DFT results

Mg₂Zn₅O₇ (C2/m), In_Zn defect (site 1 of 3), 1 in 15 by HSE06 -> theoretical largest gap near EF 2.857 eV, theoretical HOMO-LUMO gap 0.000 eV
SnGeSe4 (Pc), neutral Se vacancy (site 3 of 4), 36-atom cell by r2SCAN+D3(BJ) -> theoretical largest gap near EF 1.567 eV, theoretical HOMO-LUMO gap 1.567 eV
HZn₂BO₄ (P2₁), Va_Zn (q = 0) defect (site 2 of 2), 32-atom cell by DD-r2SCANH -> theoretical largest gap near EF 3.285 eV, theoretical HOMO-LUMO gap 2.779 eV, net μ_spin per cell 2 Bohr magnetons, maximum local spin moment 0.707 Bohr magnetons [experiment: undoped HZn2BO4 (P21): band gap 5.33 eV (powder, 295 K, diffuse reflectance)]
BiTeO₃I (P2₁/c), Va_O (q = 0) defect (site 1 of 3), 24-atom cell by GW (G0W0@r2SCAN) -> theoretical largest gap near EF 2.907 eV, theoretical HOMO-LUMO gap 2.907 eV
Y₃Sc₂AlPN₅ (P1), middle pair by HSE06 -> theoretical largest gap near EF 0.918 eV, theoretical HOMO-LUMO gap 0.918 eV
Hf₂ZrS₄Se₂, Nb_Zr defect in a sheet, 1 in 4 by HSE06 (remark: doubtful) -> theoretical largest gap near EF 1.054 eV
Mg3Ga2Si3N8 (P-4) by HSE06 -> theoretical largest gap near EF 4.198 eV, theoretical HOMO-LUMO gap 4.198 eV
K₂CuVS₄ (Fddd) by PBE0 -> theoretical largest gap near EF 3.096 eV, theoretical HOMO-LUMO gap 3.096 eV